crystal	space group	system	functional	remark	result	observed
ordered Ga0.25Al0.75N	P-43m, cubic	+1.8% shear deformation between [001] and [110]	GW (G₀W₀@PBEsol)	-	calculated band gap 4.73 eV	Ga0.25Al0.75N (alloy, wurtzite, P63mc): band gap = 5.25 eV (film, 300 K, deep-UV photoluminescence)
CdHgBe2S4	P3m1, trigonal	uniaxial ε_[0001] = +1.5%, ε_⊥ = 0	DFT-PBEsol	doubtful	static permittivity 12.1	-
Nb3V3C4	P4mm, tetragonal	under 2.5 GPa pressure	AM05	-	density of states within about 0.2 eV of the Fermi level 0.800 states/eV per atom; spin polarisation near the Fermi level -10.39 %; largest spin moment on one atom 0.459 μB	-
ordered In0.5Ga0.5S	R3m, rhombohedral	-	PET-OMat-S+D3(BJ) (machine-learned potential)	-	volume 23.7 Å³/atom	-